According to HSE, RbInAsH (No. 186) has a bulk modulus K of 29 GPa. At the GGA-PBEsol level, CdPbTeO6 (No. 149) shows a density of states within about 0.2 eV of the Fermi energy of 0.322 states/eV per atom. According to PBEsol+DMFT, Cr5Fe (No. 65) has a largest paramagnetic-state d-shell local moment at long times of 1.542 Bohr magnetons and a max. instantaneous d moment of 2.220 Bohr magnetons. At the SevenNet-l3i5 (machine-learned potential) level, Co4PtAl5 (P4/mmm) (+0.8% biaxial strain in the (001) plane) shows a volume of 12.3 Å³ per atom. According to MACE-MPA-0 (machine-learned potential), V3FeCo4 (No. 139) has a volume of 11.4 Å³ per atom. According to r²SCAN, In3GaP2Bi2 (Amm2) (on the lattice of In3GaP2Sb2) has a calculated bandgap of 0.00 eV. At the GGA-PBEsol level, mercury(II) sulfide (HgS) (No. 156) shows an E_f of -0.18 eV per atom. Measurements on HgS (α (cinnabar), P3121) find a formation enthalpy of -58.2 kJ/mol (298 K). According to r²SCAN, Fe5Co6In (Immm) (+1.6% biaxial strain in the (001) plane, other dimensions held) has a density of states within about 0.4 eV of the Fermi energy of 0.260 states/eV per atom, a spin polarization near E_F of 13.44 %, a highest spin magnetic moment among all atomic sites of 3.129 Bohr magnetons, an E_strained − E_unstrained of 8.659 meV/atom and a mean in-plane stress σ_∥ (positive = tensile) of 6.898 GPa. According to r²SCAN+D3(BJ), Hf3PtS4Te4 (P2/m) (+3% biaxial strain in the (100) plane) has a distance from tellurium to the furthest atom in its first coordination sphere of 2.961 Å and an ε_zz (z normal to the (100) plane) of -2.405 %. At the MACE-MPA-0 (machine-learned potential) level, ZnAs2 (Pna21) shows a volume of 24.1 Å³ per atom. Experimentally, ZnAs2 (P21/c) has a volume of 23.29 Å³/atom (diffraction). According to SevenNet-0 (machine-learned potential), WCrSi4C6 (P3m1) has a G_H of 73.22 GPa, a Hill-averaged Young's modulus of 196.5 GPa, an elastic tensor component C11 of 294.5 GPa, an elastic tensor component C12 of 137.3 GPa, an elastic tensor component C13 of 158.1 GPa and an elastic tensor component C33 of 391.8 GPa. At the EAM (force field) level, TiMoCo3Pt3 (No. 115) (-2.25% biaxial strain in the (001) plane) shows an E_strained − E_unstrained of 7.752 meV/atom and a mean in-plane stress σ_∥ (positive = tensile) of -4.129 GPa. According to MACE-MPA-0 (machine-learned potential), Na2YAsO4 (P2/m) has a volume of 13.5 Å³ per atom. According to PBEsol+D3, Rb2GeClBr5 (No. 107) (remark: doubtful) has a hole effective mass (harmonic mean over directions) of 1.225 m_e. According to LDA, Cr3Au5 (No. 65) (at 6 GPa) (remark: not the ground state) has a density of states within about 0.2 eV of the Fermi energy of 1.044 states/eV per atom, a spin polarization near E_F of 39.58 % and a highest spin magnetic moment among all atomic sites of 3.374 Bohr magnetons. At the TASK level, magnesium boronitride (Mg3BN3) (No. 123) (+2% biaxial strain in the (001) plane) shows an onset of the high-absorption region (α ≥ 10/μm) of 4.490 eV, a reflectance at 589 nm of 11.81 %, an index of refraction at 589 nm of 2.046, an extinction coefficient at 589 nm of 0.046, an index of refraction at 193 nm of 2.244 and an extinction coefficient at 193 nm of 0.445.